First-principles data

1. V6CN2 in P-31m, on the lattice of Ta6CN2: PBEsol calculated bandgap energy 0.0 eV
2. Sc4PdNi2Cu in R-3m, -0.5% biaxial strain in the (10-10) plane: r²SCAN+rVV10 calculated bandgap energy 0.0 eV
3. rhombohedral barium titanate, at 10 GPa: vdW-DF2 (remark: doubtful: the cell's symmetry or starting geometry may have kept it from a lower structure) calculated bandgap energy 1.8 eV [experiment: BaTiO3 (P4mm) at ambient pressure: band gap = 3.2 eV]
4. silver aluminum sulfide in P3m1, biaxially strained by +1.5% in the (0001) plane: r²SCAN calculated bandgap energy 2.4 eV [experiment: unstrained AgAlS2 (chalcopyrite, I-42d): band gap = 3.13 eV]
5. HfTiWCu in Imm2: PBEsol calculated bandgap energy 0.0 eV
6. AgHS in Aem2: HSE06+D3 calculated bandgap energy 3.0 eV
7. LaBi$_2$O$_4$Br in P4/mmm: vdW-DF3-opt1 calculated bandgap energy 1.1 eV
8. Ba$_2$CaSe$_3$ in P$\bar{3}$m1, at the lattice parameters of Ba$_2$CaTe$_3$: LMBJ calculated bandgap energy 3.0 eV
9. AgSnGaF$_6$ in P312, biaxially strained by -1% in the (11$\bar{2}$0) plane: TASK calculated bandgap energy 4.1 eV
10. MgCu2SiSe4 in I-42m: HSE06 calculated bandgap energy 2.0 eV
11. BaMg2AgZn in I4mm: r²SCAN calculated bandgap energy 0.0 eV
12. BaCaSr4In2O2 in I4/mmm, +3.38% shear strain between [001] and [100]: r²SCAN calculated bandgap energy 0.0 eV